Calculated properties

1. KPbF3 [R3c]: HSE06+D3 volume 19.0 Å³/atom
2. Cr(SeO4)F [P4/n]: r2SCAN+U largest atomic moment 2.41 μB, magnetisation 0.00 T, lead of parallel spins over the best other order -16 meV per magnetic atom
3. mercury selenide [R-3]: r2SCAN formation energy -0.20 eV/atom [lab value: HgSe (sphalerite, F-43m): formation enthalpy = -59.413 kJ/mol (298 K)]
4. KBaMnFe3O7 [P63]: r2SCAN+U volume 12.9 Å³/atom
5. K7Cu2F11 [Amm2]: r2SCAN density 3.02 g/cm³, energy above competing phases 70 meV/atom, cohesive energy 3.77 eV/atom
6. BeNi2O5 [P3m1]: r2SCAN+rVV10 volume 9.1 Å³/atom
7. K2Nb2O5S [P4mm]: HSE06 calculated band gap 2.25 eV
8. Li2YScMg2Si3 [Pm]: PBE magnetic moment 0.00 μB/atom
9. Mg3CdTe4 [P-43m]: r2SCAN+rVV10 magnetic moment 0.00 μB/atom
10. antimony selenoiodide [Pnma]: r2SCAN+rVV10 formation energy -0.37 eV/atom [lab value: formation enthalpy = -22.3 kcal/mol (vapour pressure measurement)]
11. K2CoCl4 [P21/m]: r2SCAN+U volume 28.9 Å³/atom [lab value: K2CoCl4 (P21/c): volume = 28.35 Å³/atom (diffraction)]
12. KAgPtF6 [P312]: r2SCAN formation energy -1.89 eV/atom
13. quadruple perovskite TmCu3Fe4O12 [Im-3]: r2SCAN linear response magnon bandwidth by linear response 101 meV, Curie-Weiss temperature by linear response -887 K, magnon speed by linear response 31.6 km/s
14. cadmium hydroxide [P-3m1]: HSE06 calculated least direct gap 3.85 eV
15. BaPd4Ge4 [I422]: r2SCAN formation energy -0.49 eV/atom
16. ZrMoPd6 [P63/mmc]: r2SCAN volume 15.6 Å³/atom
17. strontium iodide [Pnma]: r2SCAN volume 39.6 Å³/atom [lab value: volume = 42.38 Å³/atom (diffraction)]
18. TiFe3Co4 [Im-3m]: r2SCAN magnetic moment 1.83 μB/atom
19. FeSeI [Pmn21]: r2SCAN+rVV10 density 4.84 g/cm³, cohesive energy 3.31 eV/atom
20. magnesium perchlorate [I-4m2], compare: mixture: PBE against the same mixture energy in PBE above the mixture of its competing phases 199 meV per atom
21. K2MgSc2S5 [R3m]: r2SCAN+rVV10 mass that the first step gives off as S 9.1 %
22. MoNiP [Pnma]: PBE density 8.29 g/cm³, energy above competing phases 32 meV/atom, cohesive energy 5.39 eV/atom, states at Fermi level 0.82 per eV per atom [lab value: MoNiP (ordered Fe2P (C22) type, P-62m): density = 8.26 g/cm³ (measured density)]
23. TiV4C4 [I4/m]: r2SCAN volume 10.1 Å³/atom
24. Heusler ScNi2Ga: PBE density 6.96 g/cm³, energy above competing phases 9 meV/atom, cohesive energy 4.63 eV/atom, states at Fermi level 0.61 per eV per atom